Simulation summary

## lanthanum gold oxide LaAuO<sub>2</sub> (P2/c, monoclinic)
DFT-r2SCAN results
volume: 18.3 Å³ per atom

## strontium copper germanide SrCu<sub>2</sub>Ge<sub>2</sub> (I4/mmm, tetragonal)
r2SCAN+rVV10 results
volume: 18.2 Å³ per atom

## LuB<sub>3</sub>O<sub>6</sub> (R3c, rhombohedral)
DFT-r2SCAN results
volume: 10.9 Å³ per atom

## LiInSi<sub>2</sub>N<sub>4</sub> (I-4, tetragonal)
DFT-r2SCAN results
volume: 10.8 Å³ per atom

## strontium scandium rhodium oxide SrScRhO<sub>4</sub> (Pnma, orthorhombic)
DFT-r2SCAN results
volume: 12.0 Å³ per atom

## NiTe<sub>2</sub>O<sub>5</sub> (C2/c, monoclinic)
r2SCAN+U results
volume: 14.1 Å³ per atom
measured: NiTe2O5 (Pnma): volume 14.20 Å³/atom (diffraction)

## titanium ruthenium telluride TiRu<sub>2</sub>Te (Fm-3m, cubic)
DFT-r2SCAN results
volume: 15.9 Å³ per atom

## sodium barium copper sulfide NaBa<sub>2</sub>Cu<sub>3</sub>S<sub>5</sub> (C2/m, monoclinic)
DFT-r2SCAN results
volume: 21.3 Å³ per atom
measured: volume 21.12 Å³/atom (150 K, diffraction)

## NdGd3Ge4O14 (R-3m)
DFT-r2SCAN results
volume: 11.5 Å³ per atom

## ZnNiPdO4 (P4122)
r2SCAN+U results
volume: 10.8 Å³ per atom

## AuGeTe<sub>3</sub> (R3m, rhombohedral)
r2SCAN+D4 results
volume: 25.9 Å³ per atom

## La2Ti2O7 (P21)
r2SCAN+U results
volume: 12.8 Å³ per atom
measured: volume 12.65 Å³/atom (diffraction)

## Tm<sub>6</sub>IrPt<sub>6</sub>Au intermetallic (R-3, rhombohedral)
DFT-r2SCAN results
volume: 19.6 Å³ per atom

## ordered Ga<sub>0.2</sub>Al<sub>0.8</sub>N (I-4m2, tetragonal)
DFT-HSE06 results
volume: 10.6 Å³ per atom

## scandium selenide ScSe<sub>2</sub> (Pnma, orthorhombic)
DFT-r2SCAN results
volume: 25.2 Å³ per atom

## Sc<sub>3</sub>Ru<sub>3</sub>RhSn intermetallic (R-3m, rhombohedral)
DFT-r2SCAN results
volume: 16.2 Å³ per atom

## LiBe2AlGe4S8Cl8 (P1)
DFT-r2SCAN results
volume: 26.4 Å³ per atom

## barium niobium oxide BaNb<sub>3</sub>O<sub>8</sub> (Amm2, orthorhombic)
DFT-r2SCAN results
volume: 13.8 Å³ per atom

## Y<sub>4</sub>CoAl<sub>3</sub>W<sub>4</sub>O<sub>24</sub> (P1, triclinic)
r2SCAN+rVV10 results
volume: 10.9 Å³ per atom

## Li<sub>2</sub>MgCd<sub>4</sub>SiTe<sub>8</sub> (I-4m2, tetragonal)
r2SCAN+rVV10 results
volume: 32.4 Å³ per atom

## HgZnS2 (R3m)
r2SCAN+rVV10 results
volume: 22.3 Å³ per atom

## indium tin oxide In<sub>2</sub>SnO<sub>5</sub> (Pnma, orthorhombic)
DFT-HSE06 results
volume: 12.5 Å³ per atom

## rubidium indium arsenide RbIn<sub>4</sub>As<sub>4</sub> (P-3m1, trigonal)
DFT-r2SCAN results
volume: 30.1 Å³ per atom

## AcYO₃ (Pnma)
PBE0 results
volume: 15.9 Å³ per atom